Computed values

Calculations on wurtzite CdTe (P63mc) with r2SCAN yield a V/N of 35.3 A^3/atom. Experiment gives CdTe (F-43m) a volume of 34.01 Å³/atom (diffraction).

Calculations on orthorhombic YTe2S (Cmcm, #63) with r²SCAN+rVV10 yield a net magnetization of 0.00 μB/atom.

With r2SCAN, we obtain for tetragonal magnesium hafnium oxide Mg2HfO4 (P4_122, #91) a net magnetization of 0.00 μB/atom.

Calculations on monoclinic barium copper selenide BaCuSe2 (P2_1/c, #14) with HSEsol yield a formation energy per atom of -1.25 eV per atom.

Calculations on beta-iron disilicide (spin polarisation off) with r2SCAN yield a mass per unit volume of 5.08 g/cm3 and a cohesive energy of the solid of 4.95 eV per atom. In experiments on FeSi2 (β, orthorhombic, Cmce), the density is 4.93 g/cm³ (X-ray).

With r2SCAN, we obtain for tetragonal zinc gallium aluminum oxide ZnGaAlO4 (P4_322, #95) a mass per unit volume of 5.44 g/cm3 and a cohesive energy of the solid of 5.20 eV per atom.

Calculations on cubic MoSi15C16 (I-43m, #217) with r2SCAN yield a net magnetization of 0.00 μB/atom.

With HSE06, we obtain for monoclinic strontium gallium oxide Sr3Ga2O6 (P2_1/c, #14) a theoretical smallest valence-to-conduction band separation at the same k-point of 4.52 eV, a mass per unit volume of 4.38 g/cm3 and a formation energy with respect to competing phases of 45 meV per atom.

With r²SCAN for the defects, against the other code's G0W0 band edges, we obtain for hexagonal Sr3(BO3)As (P6_3/mmc, #194) a p-type limit of EF − EV(G0W0) of 0.58 eV.

With r2SCAN, we obtain for tetragonal thorium zirconium silicide Th2Zr3Si4 (P4_12_12, #92) a formation energy per atom of -0.91 eV per atom.

With the study of a defect (r²SCAN, against HSE06's band edges), we obtain for interstitial S in In3AlO6 (R-3) a ΔEf of the defect at midgap under optimal growth conditions for its formation of 3.49 eV and an energy to form the interstitial from its elemental reservoir at a mid-gap Fermi level of 3.35 eV.

With r2SCAN, we obtain for triclinic Fe7Co4Ga intermetallic (P-1, #2) a mass per unit volume of 8.27 g/cm3, a formation energy with respect to competing phases of 53 meV per atom, a cohesive energy of the solid of 4.67 eV per atom and a density of states at the Fermi level of 0.42 per eV per atom.

Calculations on orthorhombic ZrTiPd intermetallic (Amm2, #38) with r2SCAN (remark: the magnetic order is undecided) yield a net magnetization of 0.09 μB/atom.

Calculations on orthorhombic samarium gold arsenide SmAuAs2 (Pnma, #62) with r2SCAN (remark: 4f moments left out) yield a net magnetization of 0.00 μB/atom.

Calculations on Bi3In5Se12 (Ia-3d) with HSE06 yield a theoretical band gap of 1.94 eV.

With r2SCAN, we obtain for hexagonal TbNi3Cu2 intermetallic (P6/mmm, #191) a mass per unit volume of 9.38 g/cm3, a formation energy with respect to competing phases of 6 meV per atom and a density of states at the Fermi level of 0.65 per eV per atom.